{"formula": "W3Si4", "sg": "#139", "xc": "PET-OMAD-S (machine-learned potential)", "volume [Å³/atom]": 14}
{"formula": "HgCdMg4S6", "sg": "#1", "case": "in the Mg4CdHgSe6 lattice", "xc": "WC", "theoretical smallest direct gap [eV]": 1.565}
{"formula": "SnPb2Si3C6", "sg": "#1", "xc": "HSE06", "theoretical band gap [eV]": 0.0}
{"formula": "SnPt4Sr", "sg": "#216", "xc": "PBEsol", "formation energy [eV/atom]": -0.6}
{"formula": "zinc-blende CuCl", "sg": "F-43m", "xc": "r2SCAN", "volume [Å³/atom]": 19, "measured": "volume = 19.90 Å³/atom (diffraction)"}
{"formula": "Ni5O8", "sg": "#216", "xc": "r2SCAN", "remark": "doubtful", "lattice constant a [Å]": 7.999, "density [g/cm³]": 5.469, "mean distance to the nearest neighbour [Å]": 1.879}
{"formula": "HgCa3", "sg": "#63", "xc": "r2SCAN", "density of states within about 0.2 eV of the Fermi level [states/eV per atom]": 0.996}
{"formula": "IrRuO3", "sg": "Pm-3m", "xc": "MACE-MPA-0 (machine-learned potential)", "remark": "without LO-TO splitting", "highest zone-center phonon frequency [cm-1]": 600}
{"formula": "AuCl3", "sg": "P21/c", "xc": "rMS-RPBEl", "onset of strong absorption (10 per μm) [eV]": 1.977, "reflectance at 589 nm [%]": 27.04, "refractive index at 589 nm": 2.941, "extinction coefficient at 589 nm": 0.770, "refractive index at 193 nm": 1.673, "extinction coefficient at 193 nm": 0.497}
{"formula": "Bi2Al3AgSe2", "sg": "#115", "case": "at 2 GPa", "xc": "HSE06", "theoretical smallest direct gap [eV]": 0.505}
{"formula": "BaAs2H8", "sg": "C2/m", "xc": "HSE06+D3", "remark": "doubtful: it relaxed to a cell whose proportions differ from the given one's by over 8%", "volume [Å³/atom]": 17}
{"formula": "Hg3SeTe2", "sg": "I-4m2", "xc": "r2SCAN", "remark": "without LO-TO splitting", "highest zone-center phonon frequency [cm-1]": 147}
{"formula": "LaIr2Ga2", "sg": "I4/mmm", "xc": "SOGGA", "volume [Å³/atom]": 18}
{"formula": "FeNiAl2", "sg": "P4/mmm", "xc": "SevenNet-0 (machine-learned potential)", "shear modulus (Hill average) [GPa]": 74.18, "Young's modulus (Hill average) [GPa]": 200.0, "elastic constant C11 [GPa]": 267.0, "elastic constant C12 [GPa]": 186.8, "elastic constant C13 [GPa]": 192.6, "elastic constant C33 [GPa]": 300.5}
{"formula": "Sc3Hf2TaIr6", "sg": "Cmmm", "xc": "r2SCAN", "density of states within about 0.4 eV of the Fermi level [states/eV per atom]": 0.603}
{"formula": "AlGa2PTe3", "sg": "#8", "xc": "r2SCAN", "mean distance from the Te site to its first shell of neighbours [Å]": 2.639}
{"formula": "Zn2MgO3", "sg": "#119", "xc": "r2SCAN", "volume [Å³/atom]": 12}
{"formula": "Ga2SeS", "sg": "#160", "case": "biaxially strained by -1% in the (0001) plane", "xc": "rev-vdW-DF2", "volume [Å³/atom]": 23}
{"formula": "AlPt", "sg": "#166", "xc": "SevenNet-l3i5 (machine-learned potential)", "bulk modulus [GPa]": 167}
{"formula": "Co2PtNi", "sg": "Amm2", "case": "-3% biaxial strain in the (100) plane", "xc": "PBEsol", "longest distance from Ni to its first shell of neighbours [Å]": 2.558}
{"formula": "CuIr2Zr3", "sg": "#65", "case": "ε_[001] = -4.5%, uniaxial", "xc": "PET-OMAD-S (machine-learned potential)", "volume [Å³/atom]": 17}
{"formula": "2H-AlP", "case": "-2.25% (0001) biaxial strain, out-of-plane dimension fixed", "xc": "HSE06", "theoretical smallest direct gap [eV]": 3.592, "measured": "unstrained AlP (F-43m): smallest direct gap = 3.62 eV"}
{"formula": "In2CS", "sg": "#122", "xc": "LDA", "hole mass (harmonic mean over directions) [m_e]": 0.193}
{"formula": "BiInTlH", "sg": "#156", "xc": "LDA", "shear modulus (Hill average) [GPa]": 18.24, "Young's modulus (Hill average) [GPa]": 46.53, "elastic constant C11 [GPa]": 74.35, "elastic constant C12 [GPa]": 34.62, "elastic constant C13 [GPa]": 24.10, "elastic constant C33 [GPa]": 32.32}
{"formula": "Fe6TiGe4Si2", "sg": "#191", "case": "ε_[1-100] = +3%, uniaxial", "xc": "HSEsol", "spin polarisation near the Fermi level [%]": 3.64}
{"formula": "In5CdLa", "sg": "#123", "xc": "PBEsol", "remark": "without LO-TO splitting", "highest zone-center phonon frequency [cm-1]": 156}
{"formula": "Mg4Hf4Cu3AgIn4", "sg": "P-43m", "xc": "PBEsol", "remark": "doubtful", "density of states within about 0.4 eV of the Fermi level [states/eV per atom]": 0.429}
{"formula": "ZnGeAs2", "sg": "#115", "xc": "vdW-DF", "bulk modulus [GPa]": 49}
{"formula": "A15 PtV3", "case": "ε_[111] = -3%, uniaxial", "xc": "r2SCAN", "density of states within about 0.2 eV of the Fermi level [states/eV per atom]": 1.332, "energy relative to the unstrained cell [meV/atom]": 9.319, "uniaxial stress, positive in tension [GPa]": -7.472}
{"formula": "CrLaO3", "sg": "#167", "xc": "r2SCAN", "net magnetic moment [μB/atom]": 0.0}
{"formula": "Ni2La3N6", "sg": "#139", "xc": "LDA", "remark": "not the ground state; doubtful: it includes the strain energy of another functional's geometry", "formation energy [eV/atom]": -0.6}
{"formula": "In2Ga3As2Sb3", "sg": "R3m", "xc": "PET-MAD-S 1.6 (machine-learned potential)", "bulk modulus [GPa]": 50}